Simulation summary

LC-ωPBE predicts that BiSeI (bismuth selenide iodide) [No. 62] (geometry: r2SCAN-rVV10) has a computed minimum direct energy gap of 6.48 eV. Measurements on BiSeI (Pnma) find a smallest direct gap of 1.39 eV (film, room-temperature photoluminescence peak). r2SCAN gives BaZnF4 (barium zinc fluoride) [No. 36] (r2SCAN-D4 optimized structure) (remark: of the electrons alone, at long wavelengths) a RI of 1.55 and a birefringence magnitude of 0.0311. In experiments on BaZnF4 (Cmc21), the refractive index is 1.5144 (at 589 nm, middle principal value). LAK predicts that CeN [Fm-3m] has an a of 5.184 Å. In the lab, it shows a = 5.02 Å (NaCl type). vdW-DF-cx gives CuCrO2 (copper(I) chromite) [No. 166] an incompressibility of 157 GPa. Experiment gives it a bulk modulus of 156.7 GPa (powder, high-pressure X-ray diffraction). HSE06 gives K2Te (dipotassium telluride) [No. 225] (geometry: r2SCAN-rVV10) a computed E_gap of 3.0 eV. HSE06+D3 predicts that chalcopyrite manganese germanium diarsenide has a computed minimum direct energy gap of 2.17 eV. PBE0 predicts that LaAu2Ge2 [No. 139] has an E_f of -0.7 eV per atom. r²SCAN+rVV10 predicts that K2Au2SnS4 [No. 2] has an E_f of -0.8 eV per atom. revTPSS gives corundum-type titanium sesquioxide a spin magnetic moment μ_S on the titanium atom of 0.00 μB. r²SCAN+D3 predicts that Ru2VSi [No. 225] has an a of 5.870 Å. HSEsol gives Mg7Si4O14(OH)2 [No. 5] a V/N of 9 Å³/atom. In the lab, Mg7Si4O14(OH)2 (Pmma) shows a volume of 9.28 Å³/atom (diffraction). r²SCAN0 predicts that corundum-type vanadium trioxide has a spin magnetic moment μ_S on the vanadium atom of 1.50 μB. Experiment gives it an ordered moment of 1.2 μB (for V). RPBE predicts that ZnAl2O4 spinel [Fd-3m] has an aggregate shear modulus of 96.6 GPa, an aggregate Young's modulus of 245 GPa, an aggregate Poisson's ratio of 0.268, an elastic constant C11 of 257 GPa, an elastic constant C12 of 136 GPa and an elastic constant C13 of 136 GPa. As measured, it has a shear modulus of 95.1 GPa (gahnite, Voigt-Reuss-Hill average, Brillouin scattering), a Young's modulus of 230 GPa (ceramic), a C11 of 295 GPa (spinel, single crystal, 298 K, Brillouin scattering) and a C12 of 163 GPa (spinel, single crystal, 298 K, Brillouin scattering). HSE06+D3 predicts that K2FeGe3Se8 [No. 4] (remark: D3 may have made this false) has an E_f of -0.7 eV per atom. r²SCAN0 gives EuZnGeS4 [No. 70] a computed minimum direct energy gap of 2.24 eV. As measured, EuZnGeS4 (orthorhombic, Fdd2) has a band gap of 2.26 eV (single crystal). PBEsol gives CsGdZnTe3 [No. 63] an E_f of -1.1 eV per atom. HISS predicts that perovskite terbium scandate (based on the r2SCAN crystal structure) (remark: 4f levels left out) has a computed minimum direct energy gap of 7.28 eV. In experiments on TbScO3 (Pnma), the optical gap is 5.61 eV (extrapolated as a direct edge, at an unstated temperature, by spectroscopic ellipsometry, on a film). PBE gives orthorhombic potassium tetrathioantimonate a V/N of 31 Å³/atom. As measured, K3SbS4 (Cmc21) has a volume of 29.12 Å³/atom (diffraction). HSE06+D3 predicts that HgSO4 [Pmn21] has a V/N of 13 Å³/atom. Measurements on it find a volume of 12.59 Å³/atom (diffraction). MS2 gives brannerite-type MgV2O6 [C2/m] an E_f of -2.5 eV per atom. In the lab, it shows a formation enthalpy of -2202 kJ/mol (298 K). PBE+D3 gives OsAl2 [No. 139] an E_f of -0.6 eV per atom. PBE0 predicts that LiFePO4 (lithium ferrophosphate) [No. 62] has an a of 10.338 Å, a lattice constant b of 6.002 Å and a lattice constant c of 4.688 Å. Measurements on it find a = 10.324, b = 6.006, c = 4.69 Å (293 K, diffraction, on the paper's own axes). RPA predicts that FeSi-type PdGa (based on the r2SCAN crystal structure) has a cohesion energy of 3.87 eV per atom. r2SCAN gives greenockite (cadmium(II) sulfide) an E_f of -0.8 eV per atom. In the lab, CdS (P63mc) shows a formation enthalpy of -161.9 kJ/mol (single crystal, 298 K). HSE06+D3 predicts that A15 trichromium silicide has a computed E_gap of 0.0 eV. When it is measured, the band gap is 0 eV (A15, metallic, no gap). PBE gives cubic CoSe2 [Pa-3] an a of 5.851 Å. When it is measured, a = 5.87 Å (trogtalite). PBE+D3 predicts that Ga2Sn2S5 [No. 33] has an E_f of -0.6 eV per atom. PBE predicts that CeS [Fm-3m] has a spin magnetic moment μ_S on the cerium atom of 0.00 μB. As measured, it has an ordered moment of 0.57 μB (for Ce, at a low temperature). LDA gives Magnéli phase V5O9 a magnetic moment per atom of 0.1 μ_B/atom. r2SCAN predicts that Si2ON2 (disilicon dinitride oxide) [No. 36] has a V/N of 12 Å³/atom. In the lab, it shows a volume of 11.81 Å³/atom (diffraction). r²SCAN+U gives double perovskite barium nickel tungstate a spin magnetic moment μ_S on the nickel atom of 1.73 μB. In experiments on it, the ordered moment is 2.3 μB (perovskite, for Ni, neutron diffraction). BEEF-vdW predicts that B20 iron monogermanide has a magnetic moment per atom of 0.6 μ_B/atom. Experiment gives it a saturation moment per atom of 0.5 μB (cubic B20).